DFT results

ZnLuCsS3 (No. 63) / DFT (r2SCAN) / calculated smallest valence-to-conduction band separation at the same k-point: 3.17 eV
PtPdBr4 (No. 118), spin-restricted / r²SCAN+rVV10 / ρ_calc: 6.32 g/cm^3 / atomization energy per atom: 3.05 eV per atom
γ-palladous chloride / r²SCAN+rVV10 / formation energy per atom: -0.71 eV per atom; vs measured: PdCl2 (phase not stated): formation enthalpy = -184 kJ/mol (298 K)
ReCuBa2O6 (No. 225) / DFT (r2SCAN) / volume per atom: 13.6 A^3/atom
KHgAuC3N3 (No. 12) / DFT (PBEsol) / volume per atom: 19.8 A^3/atom
Fe2BaN2 (No. 139) / DFT (r2SCAN) / formation energy per atom: -0.34 eV per atom
Mn3La3CaI (No. 166) / DFT (PBE) / ρ_calc: 5.76 g/cm^3 / E_compound − E_competing phases: 472 meV atom⁻¹ / atomization energy per atom: 3.30 eV per atom / electronic density of states at the Fermi level N(E_F): 1.28 per eV per atom
portlandite calcium dihydroxide / hybrid DFT (HSE06) / calculated smallest valence-to-conduction band separation at the same k-point: 6.13 eV
rock-salt yttrium monosulphide (No. 225) / DFT (PBE) / volume per atom: 21.1 A^3/atom; vs measured: volume = 20.65 Å³/atom (diffraction)
Fe2SrO4 (No. 8) / r²SCAN+U / ρ_calc: 3.81 g/cm^3
MoMn2Ba3O9 (No. 160) / r²SCAN+U / formation energy per atom: -2.57 eV per atom
arsenopyrite-type FeAsTe / hybrid DFT (HSE06) / calculated smallest valence-to-conduction band separation at the same k-point: 1.61 eV
NpGeTe (No. 139) / r²SCAN+rVV10 / volume per atom: 25.4 A^3/atom
ZrIrP (P-6m2) / DFT (r2SCAN) / net magnetization: 0.00 μB/atom
RhYTe (No. 216) / hybrid DFT (HSE06) / calculated band gap E_g: 0.96 eV
Fe2BrF5 (P4/nbm) / r²SCAN+rVV10 / formation energy per atom: -2.27 eV per atom
trirutile nickel tantalate / DFT (PBE) / modulus of elasticity in shear: 85 GPa / Young's modulus: 221 GPa
BeCuS2 (No. 156) / r²SCAN+rVV10 / formation energy per atom: -0.73 eV per atom
Mn2Hg3Te2Cl6 (No. 164) / r²SCAN+rVV10 / ρ_calc: 5.33 g/cm^3 / E_compound − E_competing phases: 8 meV atom⁻¹ / atomization energy per atom: 2.75 eV per atom
NiTaTlS3 (No. 63) / r²SCAN+rVV10 / formation energy per atom: -0.85 eV per atom
MnMo2O4 (I41/amd) / r²SCAN+U+rVV10 / volume per atom: 12.4 A^3/atom
ordered Na0.5Li0.5LuO2 (No. 13) / hybrid DFT (HSE06) / volume per atom: 12.4 A^3/atom
KBrF2 (No. 123) / DD-r²SCANH with spin-orbit coupling / calculated band gap E_g: 5.50 eV
SbAsS3 (No. 34) / r²SCAN+rVV10 (remark: the crystal is unstable) / energy liberated on incorporation of O2: 4.01 eV per molecule